Calculated properties

Crystal, Symmetry, Functional, Remark, Result, measured
cubic MgCuAl₄O₈, F4̄3m, SevenNet-l3i5 (machine-learned potential), -, Hill shear modulus 69.06 GPa; Hill-averaged Young's modulus 185.2 GPa; elastic constant C11 245.8 GPa; elastic constant C12 167.4 GPa; elastic constant C44 101.0 GPa; Poisson's ratio (Voigt–Reuss–Hill average) 0.341, -
TiNbGe2Si2, C2, MACE-MPA-0 (machine-learned potential), -, Hill shear modulus 111.5 GPa; Hill-averaged Young's modulus 275.3 GPa; Poisson's ratio (Voigt–Reuss–Hill average) 0.234; longitudinal sound speed in the polycrystalline material 7.212 km/s; aggregate shear-wave velocity VS 4.249 km/s; θD from the mean sound velocity 564.3 K, -
cubic SrBaHf₂O₆, Fm3̄m, SevenNet-l3i5 (machine-learned potential), -, Hill shear modulus 97.89 GPa; Hill-averaged Young's modulus 244.2 GPa; elastic constant C11 322.5 GPa; elastic constant C12 80.02 GPa; elastic constant C44 84.81 GPa; Poisson's ratio (Voigt–Reuss–Hill average) 0.247, -
orthorhombic RuPtPdNi, Pmmm, PET-OMat-S (machine-learned potential), -, Hill shear modulus 88.62 GPa; Hill-averaged Young's modulus 234.2 GPa; Poisson's ratio (Voigt–Reuss–Hill average) 0.322; longitudinal sound speed in the polycrystalline material 4.951 km/s; aggregate shear-wave velocity VS 2.538 km/s; θD from the mean sound velocity 351.9 K, -
pyrochlore Lu₂Ti₂O₇, -, PBEsol, -, Hill shear modulus 105.8 GPa; Hill-averaged Young's modulus 270.9 GPa; elastic constant C11 365.1 GPa; elastic constant C12 125.1 GPa; elastic constant C44 97.36 GPa, -
vacancy-ordered double perovskite Cs₂TeI₆, -, PBEsol, -, Hill shear modulus 6.00 GPa; Hill-averaged Young's modulus 15.37 GPa; elastic constant C11 17.27 GPa; elastic constant C12 8.88 GPa; elastic constant C44 7.63 GPa, -
tetragonal HfTiN₂, P4/mmm, MACE-MPA-0 (machine-learned potential), -, Hill shear modulus 137.3 GPa; Hill-averaged Young's modulus 351.7 GPa; elastic constant C11 452.9 GPa; elastic constant C12 208.3 GPa; elastic constant C13 141.6 GPa; elastic constant C33 518.1 GPa, -
cubic BaCd₄La, F4̄3m, PET-MAD-S 1.6 (machine-learned potential), -, Hill shear modulus 22.88 GPa; Hill-averaged Young's modulus 58.05 GPa; elastic constant C11 80.34 GPa; elastic constant C12 22.53 GPa; elastic constant C44 19.56 GPa, -
tetragonal Sr₂NbSnO₆, P4/mmm, MACE-MPA-0 (machine-learned potential), -, Hill shear modulus 70.48 GPa; Hill-averaged Young's modulus 179.2 GPa; elastic constant C11 260.7 GPa; elastic constant C12 61.09 GPa; elastic constant C13 66.97 GPa; elastic constant C33 262.2 GPa, -
tetragonal SrBaZr₂O₆, I4̄2m, rigid-ion Morse (force field), -, Hill shear modulus 97.78 GPa; Hill-averaged Young's modulus 243.2 GPa; elastic constant C11 252.7 GPa; elastic constant C12 99.58 GPa; elastic constant C13 87.89 GPa; elastic constant C33 387.5 GPa, -
rhombohedral Hg₂Cd₅S₆Te, R3m, PBE+D3, -, Hill shear modulus 13.78 GPa; Hill-averaged Young's modulus 38.06 GPa; elastic constant C11 77.68 GPa; elastic constant C12 44.75 GPa; elastic constant C13 38.15 GPa; elastic constant C33 83.51 GPa, -
monoclinic PdCo₃GeSi₃, Pm, SevenNet-l3i5 (machine-learned potential), doubtful: it relaxed to a cell whose proportions differ from the given one's by over 8%, Hill shear modulus 44.64 GPa; Hill-averaged Young's modulus 122.0 GPa, -
rhombohedral NdMo₆Te₈, R3̄, PET-OMat-S (machine-learned potential), -, Hill shear modulus 31.23 GPa; Hill-averaged Young's modulus 79.29 GPa; elastic constant C11 84.24 GPa; elastic constant C12 36.04 GPa; elastic constant C13 32.91 GPa; elastic constant C33 161.4 GPa, -
Zn5STe4, R3m, PET-MAD-S 1.6 (machine-learned potential), -, Hill shear modulus 25.60 GPa; Hill-averaged Young's modulus 65.74 GPa; Poisson's ratio (Voigt–Reuss–Hill average) 0.284; longitudinal sound speed in the polycrystalline material 3.962 km/s; aggregate shear-wave velocity VS 2.175 km/s; θD from the mean sound velocity 241.6 K, -
TaSiC2, R3m, MACE-MPA-0 (machine-learned potential), -, Hill shear modulus 54.74 GPa; Hill-averaged Young's modulus 148.0 GPa; elastic constant C11 265.8 GPa; elastic constant C12 130.8 GPa; elastic constant C13 121.1 GPa; elastic constant C33 226.5 GPa, -
tetragonal Rb₂Zr₂O₅, P4/mmm, PBEsol, -, Hill shear modulus 40.38 GPa; Hill-averaged Young's modulus 105.4 GPa; elastic constant C11 169.3 GPa; elastic constant C12 128.1 GPa; elastic constant C13 46.50 GPa, -
hexagonal CdS, -, r²SCAN+D3(BJ), -, Hill shear modulus 16.24 GPa; Hill-averaged Young's modulus 44.86 GPa; elastic constant C11 85.77 GPa; elastic constant C12 54.72 GPa; elastic constant C13 47.38 GPa, "shear modulus = 15 GPa (hexagonal, 293 K, polycrystal average from single-crystal data), Young's modulus = 42 GPa, C11 = 90.7 GPa, C12 = 52.08 GPa (hexagonal, single crystal, 298 K), C13 = 46.3 GPa (wurtzite)"
monoclinic InScO₃, C2/m, SevenNet-0+D3(BJ) (machine-learned potential), -, Hill shear modulus 35.17 GPa; Hill-averaged Young's modulus 97.17 GPa, -
rock-salt GaN, -, MACE-MPA-0 (machine-learned potential), -, Hill shear modulus 113.5 GPa; Hill-averaged Young's modulus 286.9 GPa; energy relative to wurtzite 505.7 meV/atom; Poisson's ratio (Voigt–Reuss–Hill average) 0.264; longitudinal sound speed in the polycrystalline material 7.021 km/s; aggregate shear-wave velocity VS 3.979 km/s, "GaN (P63mc): Young's modulus = 290 GPa, longitudinal speed of sound = 7.799 km/s (single crystal, average of measured single-crystal elastic constants), transverse speed of sound = 4.444 km/s (single crystal, average of measured single-crystal elastic constants); GaN (wurtzite, P63mc): shear modulus = 121 GPa (single crystal, indentation), Poisson's ratio = 0.23"
monoclinic AlB₅N₃As₃, Cm, GFN1-xTB (tight binding), -, Hill shear modulus 118.4 GPa; Hill-averaged Young's modulus 290.1 GPa, -
orthorhombic TiMnCo, Imma, SevenNet-0 (machine-learned potential), -, Hill shear modulus 46.36 GPa; Hill-averaged Young's modulus 126.5 GPa, -
β-AgMgSb, P4/nmm, PET-OMat-S (machine-learned potential), -, Hill shear modulus 15.81 GPa; Hill-averaged Young's modulus 43.42 GPa; elastic constant C11 73.79 GPa; elastic constant C12 47.80 GPa; elastic constant C13 44.36 GPa; elastic constant C33 94.04 GPa, "AgMgSb (I-4c2): Young's modulus = 55 GPa (polycrystal, nanostructure, indentation)"
tetragonal Li₂TaPO₆, P4/m, PET-OMAD-S (machine-learned potential), -, Hill shear modulus 133.0 GPa; Hill-averaged Young's modulus 323.0 GPa; elastic constant C11 333.8 GPa; elastic constant C12 140.4 GPa; elastic constant C13 73.40 GPa; elastic constant C33 456.1 GPa, -
B1 MgSe, -, PBEsol, -, Hill shear modulus 44.67 GPa; Hill-averaged Young's modulus 109.2 GPa; energy relative to wurtzite -44.99 meV/atom; Poisson's ratio (Voigt–Reuss–Hill average) 0.222; longitudinal sound speed in the polycrystalline material 5.428 km/s, -